Calculated properties

1. wurtzite ZnSe (P63mc, no. 186), external pressure of 0.5 GPa: DFT (PBEsol) computed band gap 1.30 eV [observed: ZnSe (wurtzite, P63mc) at ambient pressure: band gap 2.8 eV (300 K, direct)]
2. α-Ti (P63/mmc), +1.5% biaxial strain in the (0001) plane: DFT (PBEsol) computed band gap 0.00 eV [observed: unstrained Ti (P63/mmc): band gap 0 eV (a metal, no gap)]
3. zinc-blende BAs, external pressure of 10 GPa: PBE+D3 computed band gap 1.18 eV [observed: BAs (cubic (zinc blende), F-43m) at ambient pressure: band gap 1.82 eV (single crystal, 300 K, UV-visible absorption)]
4. LiZnPS4 (I-4, no. 82), external pressure of 4.5 GPa: DFT (PBEsol) computed band gap 2.37 eV [observed: LiZnPS4 (I-4) at ambient pressure: band gap 3.38 eV (powder, optical gap)]
5. hexagonal La2O3 (P-3m1, no. 164), external pressure of 2 GPa: DFT (r2SCAN) computed band gap 4.25 eV [observed: La2O3 (P-3m1) at ambient pressure: band gap 6.0 eV (approximate)]
6. gallium sulfide (Ga2S3) (C2/m, no. 12): HSE06@PBE computed band gap 1.46 eV [observed: Ga2S3 (Cc): band gap 2.8 eV]
7. MgZnSe2 (P3m1): HSE06@PBE computed band gap 2.65 eV
8. Zr3CN (R3m, no. 160): DFT (PBEsol) computed band gap 0.00 eV
9. magnesium oxide (MgO), sheared by +1.5% between the [110] and [001] axes: DFT (LDA) computed band gap 4.56 eV [observed: unstrained MgO (Fm-3m): band gap 8.0 eV (probably optical gap)]
10. ordered In0.5Ga0.5N (P-4m2, no. 115), uniaxial strain ∥ [001]: -2.4%: HSE06@PBE computed band gap 1.42 eV [observed: In0.5Ga0.5N (alloy, wurtzite, P63mc): band gap 1.75 eV (film, 295 K, optical absorption)]
11. CaGe2 (R-3m), on the lattice of CaSi2: DFT (PBEsol) computed band gap 0.00 eV
12. Li2CN2 (I4/mmm, no. 139): HSE06@PBE computed band gap 4.83 eV
13. rock-salt MgSe, uniaxial strain ∥ [110]: +3%: GW (G0W0@PBEsol) computed band gap 2.54 eV [observed: unstrained MgSe (zinc blende, F-43m): band gap 4.05 eV (300 K)]
14. KF (Fm-3m), at 3 GPa: GW (G0W0@PBE) computed band gap 10.25 eV [observed: KF (Fm-3m) at ambient pressure: band gap 11.0 eV]
15. delafossite CuAlO2 (R-3m), at 8 GPa: GW (G0W0@PBE) computed band gap 3.18 eV
16. HfTiCN (P4/mmm, no. 123), lattice parameters set to HfZrCN values: DFT (PBEsol) computed band gap 0.00 eV
17. zinc-blende BN: HSE06@PBE computed band gap 5.87 eV [observed: band gap 6.4 eV (zincblende, 300 K, indirect)]
18. 3R-CaSi2 (R-3m), -2.4% uniaxial strain along [11-20]: DFT (r2SCAN) computed band gap 0.00 eV [observed: unstrained CaSi2 (3-layer polytype, R-3m): band gap 0 eV (metallic, no gap)]
19. antifluorite Rb2S (Fm-3m, no. 225), external pressure of 2 GPa: GW (G0W0@PBEsol) computed band gap 3.79 eV
20. sodium nitride (NaN3) (R-3m, no. 166), ε = +3% along [0001], all other strain components zero: DFT (LDA) computed band gap 3.74 eV
21. ordered In0.5Al0.5N (P3m1, no. 156): GW (G0W0@PBE) computed band gap 1.85 eV [observed: In0.5Al0.5N (alloy, wurtzite, P63mc): optical gap 2.56 eV (film, sputtered on sapphire, degenerate n-type 10^20-10^21 cm-3, Burstein-Moss shifted)]
22. WTaCSi (Pmm2, no. 25): DFT (PBEsol) computed band gap 0.00 eV
23. Ge5C3 (P-43m, no. 215): DFT (PBE) computed band gap 0.00 eV
24. CdSb2O6 (P-31m): HSE06@PBE computed band gap 3.32 eV [observed: optical gap 3.48 eV (at an unstated temperature, from a diffuse-reflectance Tauc plot, on a powder)]